formula	symmetry	system	theory	remark	result	lab value
BaFe<sub>2</sub>S<sub>3</sub>	Cmcm, no. 63	-	PET-OMat-S (machine-learned potential)	-	volume per atom 21 Å3/atom	volume = 21.70 Å³/atom (diffraction)
tetragonal germanium disulfide	I-42d, no. 122	neutral sulfur vacancy, 30-atom cell, Ge-rich	DFT (PBEsol)	-	energy of formation 0.8 eV	-
(100)-oriented Si<sub>3</sub>GeSn<sub>2</sub> surface	Imm2, no. 44	4.1 Å film, hydrogen-capped	r2SCAN meta-GGA	-	EA 3.4 eV	-
Al<sub>4</sub>PAs<sub>2</sub>Sb	Pm, no. 6	neutral arsenic vacancy (site 2 of 2), 32-atom cell, from the pure elements	DFT (PBE)	-	energy of formation 3.1 eV	-
NiZnInBi	P3m1	-	MACE-MPA-0 (machine-learned potential)	-	polycrystalline shear modulus in the Voigt-Reuss-Hill approximation 25.10 GPa; E<sub>VRH</sub> 65.71 GPa; C<sub>11</sub> 88.43 GPa; C<sub>12</sub> 41.39 GPa; C<sub>13</sub> 37.90 GPa; C<sub>33</sub> 105.4 GPa	-
zinc blende aluminum phosphide	-	-	DFT (PBEsol)	-	ν (Hill average) 0.276; polycrystalline P-wave velocity 7.939 km/s; isotropic aggregate V<sub>S</sub> 4.416 km/s; Debye temperature Θ<sub>D</sub> from the average sound velocity 535.2 K	Debye temperature = 687 K (300 K)
indium gallium aluminum phosphide (InGaAl2P4)	P3m1	(11-20) facet, thickness t = 3.9 Å	SCAN	-	IP 6.1 eV	-
(10-10)-oriented Mg<sub>2</sub>CdZn<sub>3</sub>O<sub>6</sub> surface	P31m, no. 157	14.9 Å film	r2SCAN meta-GGA	-	IP 5.9 eV	-
L11 PtPd	R-3m	-	DFT (PBE)	-	formation energy per atom 0.0 eV/atom	-
ordered Si<sub>0.125</sub>Ge<sub>0.875</sub>	P3m1, no. 156	aluminum at the germanium position (site 5 of 7), 1 in 28	DFT (PBE)	-	calculated highest occupied to lowest unoccupied eigenvalue gap 0.000 eV	-
(100)-oriented ferrous chloride surface	P4<sub>2</sub>/mnm, no. 136	14.9 Å film	DFT (PBE)	not the ground state	near-E<sub>F</sub> spin polarization -100 %; highest spin magnetic moment among all atomic sites 3.458 μ_B	-
GeSSe	Pc, no. 7	-	DFT-LDA	-	cell parameter a 6.106 Å; unit cell dimension b 7.745 Å; c-axis length 6.129 Å; crystal density 4.294 g/cm³; avg. NN distance r<sub>NN</sub> 2.269 Å; lattice angle β of the conventional cell 101.4 deg	GeSSe (β): density = 3.6 g/cm³ (after shock compression)